formula	symmetry	system	theory	volume [Å³ per atom]	expt.
Al₆NbTa	P4/mmm	-0.5% biaxial strain in the (001) plane	MACE-MPA-0 (machine-learned potential)	15	-
CuH₁₂N₂O₆Sn	P1̄	-	rev-vdW-DF2	8	volume 7.88 Å³/atom (diffraction)
Bi₂Pb₄S₅Te₂	R3̄m	-	r²SCAN+rVV10	28	-
wurtzite-derived GeMgN₂	-	+1.5% biaxial strain in the (001) plane	GGA-PBEsol	12	-
Ga3AlAs4	Pmm2	-2% biaxial strain in the (100) plane	GFN1-xTB (tight binding)	23	-
c-O₂Zr	-	-	GGA-PBEsol	11	volume 10.99 Å³/atom (diffraction)
Ga₂In₂Se₃Te	P3m1	-	PBE+D3(BJ)	28	-
cubic AlN	F4̄3m	-	PBE+D3	10	AlN (P63mc): volume 10.43 Å³/atom (diffraction)
Al₃As₂Sb	Imm2	+1.6% uniaxial strain along [100]	PET-MAD-S 1.6+D3(BJ) (machine-learned potential)	25	-
AlLi₂NiO₄	C2/m	+0.75% biaxial strain in the (001) plane	SevenNet-l3i5 (machine-learned potential)	9	-
zincblende GaP	F4̄3m	-	RPBE+D4	20	volume 20.24 Å³/atom (diffraction)
SnWO5	C2	-	PET-OMat-S+D3(BJ) (machine-learned potential)	12	-